Computed values

[r²SCAN+rVV10] LaGeP2 (space group P2_1): atomic volume = 22.3 Å3/atom
[r²SCAN+rVV10] Cu2(O2)(SeO4) (space group P2/c): atomic volume = 12.1 Å3/atom
[r²SCAN+rVV10] Mg5CBi2 (space group C2/m): atomic volume = 21.2 Å3/atom
[r²SCAN] Be7BO7N (space group P3m1): atomic volume = 6.7 Å3/atom
[r²SCAN+U] SrLa2CoO6 (space group Cmcm): atomic volume = 15.6 Å3/atom
[r²SCAN+rVV10] Mg3AsP (space group P3m1): atomic volume = 20.1 Å3/atom
[r²SCAN+rVV10] ZrOSe (space group R-3m), no spin: atomic volume = 18.0 Å3/atom
[r²SCAN] TaNbO4 (space group Pc): atomic volume = 11.7 Å3/atom
[r²SCAN+rVV10] PtSi2P4 (space group Pna2_1): atomic volume = 16.0 Å3/atom
[r²SCAN] AlGe5 (space group Pmma), no spin: atomic volume = 21.9 Å3/atom
[r²SCAN] Sr2Co2ScN3 (space group Cmcm): atomic volume = 16.8 Å3/atom
[r²SCAN] VCr3Mn (space group Cmmm): atomic volume = 13.1 Å3/atom
[r²SCAN] Ba3SrCu2Se4 (space group P-1): atomic volume = 30.5 Å3/atom
[r²SCAN+U] MnFeF6 (space group P1): atomic volume = 12.7 Å3/atom
[r²SCAN] CaAl2TaS6 (space group P2/m): atomic volume = 21.2 Å3/atom
[r²SCAN] Cu4HfO4 (space group P-1): atomic volume = 12.2 Å3/atom
[r²SCAN] Fe5Co4Ge (space group R-3m): atomic volume = 11.4 Å3/atom
[r²SCAN+U+rVV10] CuZn3O4 (space group Pc): atomic volume = 11.6 Å3/atom
[r²SCAN+U] La4Cu3FeO12 (space group R-3): atomic volume = 11.7 Å3/atom
[r²SCAN] Ca3Sc (space group P4/nmm): atomic volume = 38.2 Å3/atom
[r²SCAN] Sr4CaTi4VN10 (space group P21/m): atomic volume = 14.1 Å3/atom
[r²SCAN+U] BaCuFeO3 (space group I4/mmm): atomic volume = 14.2 Å3/atom
[r²SCAN+U] NiFe2O4 (space group Pmma): atomic volume = 10.5 Å3/atom
[r²SCAN+rVV10] LaWO5 (space group P-1): atomic volume = 12.6 Å3/atom
[r²SCAN] LiSr3Ni2N3 (space group Cccm): atomic volume = 17.2 Å3/atom
[GGA-PBEsol] perovskite SrRhO3: atomic volume = 13.0 Å3/atom
[r²SCAN+rVV10] PtHf2S5 (space group Cmcm): atomic volume = 21.7 Å3/atom
[r²SCAN] V3Tc2C3 (space group I4/mmm): atomic volume = 10.4 Å3/atom
[r²SCAN] Mg2SnGeP4 (space group Pc): atomic volume = 23.6 Å3/atom
[HSE] Ba4Fe5Ga3O16 (space group P1): atomic volume = 15.6 Å3/atom
[r²SCAN] Y2AgIn2 (space group C2/m): atomic volume = 25.6 Å3/atom
[r²SCANh] NaGaH4 (space group Cmcm): atomic volume = 13.0 Å3/atom; vs experiment: volume 13.32 Å³/atom (diffraction)